Computed values

## ordered NbWS1.5Se2.5 (No. 6), neutral S_Se center (site 5 of 5), 24-atom simulation cell, with respect to the elemental phases
rev-vdW-DF2 results
remark: doubtful: it includes the strain energy of another functional's geometry
defect formation energy: -0.63 eV

## BiSb3O2S4 (No. 8)
r2SCAN results
volume: 22.0 Å³ per atom

## ScPt4Al3 (R-3m), neutral Pt-on-Sc antisite, 32-atom cell, from the pure elements
N12 results
remark: doubtful: it includes the strain energy of another functional's geometry
defect formation energy: 1.78 eV

## Ag2S (No. 19), (001)-oriented surface, 10.6 Å thick film
PET-OMAD-S (machine-learned potential) results
surface energy: 0.41 J/m²

## LiTiPtGa (No. 129)
TM results
density of states within about 0.4 eV of the Fermi level: 0.444 states/eV per atom

## Ta2GaC MAX phase (P63/mmc), Sb substituting for Ga, 1 in 8
BEEF-vdW results
density of states within about 0.4 eV of the Fermi level: 0.393 states/eV per atom

## V2CoPd (P4/mmm), (110) surface, 3.7 Å film
PBEsol results
density of states within about 0.2 eV of the Fermi level: 1.578 states/eV per atom

## LaLu2AlO6 (No. 31), (010)-oriented surface, 11.1 Å thick film
r2SCAN results
ionization potential: 4.87 eV

## Ca2Pt3Cu (R-3m)
HSE06 results
elastic constant C33: 199.3 GPa
elastic constant C44: 39.28 GPa
Poisson's ratio (Hill average): 0.314
longitudinal speed of sound in a polycrystal: 4.122 km/s
transverse speed of sound in a polycrystal: 2.146 km/s
elastic Debye temperature: 271.6 K

## Cu3SbS4 (Pmn21), Br substituting for S (site 2 of 3), 1 in 16
r2SCAN results
density of states within about 0.4 eV of the Fermi level: 0.340 states/eV per atom

## ZrHgS2 (R-3m), (11-20) surface, 7.2 Å film
HSE12s results
theoretical smallest direct gap: 1.098 eV

## Ba3LaRu2O9 (P63/mmc)
r2SCAN+rVV10 results
largest spin moment on one atom: 0.872 μB
experiment: ordered moment 1.3 μB (6-layer polytype, for Ru, 1.5 K, neutron powder diffraction)